Lattice constant a: theory against experiment

MgYGa (P-62m)
- calculated, GGA-PBEsol: 7.203 Å
- calculated, DFT-LDA: 7.121 Å
- lab: 7.269 Å (293 K, diffraction)

bandylite (H4CuBO4Cl)
- calculated, r²SCAN: 6.131 Å
- lab: 6.14 Å (bandylite)
- lab: 6.171 Å (diffraction)

Co21In2B6 (Fm-3m)
- calculated, GGA-PBE: 10.58 Å
- lab: 10.58 Å (Cr23C6 type (tau))

SmScSi (I4/mmm)
- calculated, GGA-PBEsol: 4.241 Å
- lab: 4.255 Å (diffraction)

Tb2Pd2In (P4/mbm)
- calculated, GGA-PBEsol: 7.598 Å
- lab: 7.67 Å (neutron diffraction)

β′-Ni2TiAl
- calculated, DFT-LDA: 5.768 Å
- calculated, GGA-PBEsol: 5.827 Å
- calculated, GGA-PBE: 5.898 Å
- calculated, PBE0: 5.843 Å
- calculated, HSE: 5.845 Å
- lab: 5.87 Å (Cu2AlMn type (L21))
- lab: 5.85 Å (L2_1 (Heusler))
- lab: 5.865 Å (L2_1)

KLi6BiO6 (R-3m)
- calculated, GGA-PBE: 8.518 Å
- calculated, r²SCAN: 8.398 Å
- lab: 8.416 Å (experiment)

YPtMg (P-62m)
- calculated, r²SCAN: 7.33 Å
- lab: 7.306 Å (Guinier powder X-ray diffraction)
- lab: 7.331 Å (powder X-ray diffraction)

sodalite-type Mg4P6N12S
- calculated, r²SCAN: 8.285 Å
- lab: 8.286 Å (diffraction)

N (Pa-3)
- calculated, r2SCAN+D3(BJ): 5.406 Å
- lab: 5.66 Å (α, 15 K)
- lab: 5.644 Å (α)
- lab: 5.661 Å (α-N)
- lab: 5.67 Å (simple cubic, 21 K)

Na2MgSn (P63/mmc)
- calculated, GGA-PBE: 5.074 Å
- calculated, GGA-PBEsol: 5.02 Å
- lab: 5.049 Å (single crystal, single-crystal X-ray diffraction)

CeOBr (P4/nmm)
- calculated, GGA-PBEsol: 3.978 Å
- lab: 4.138 Å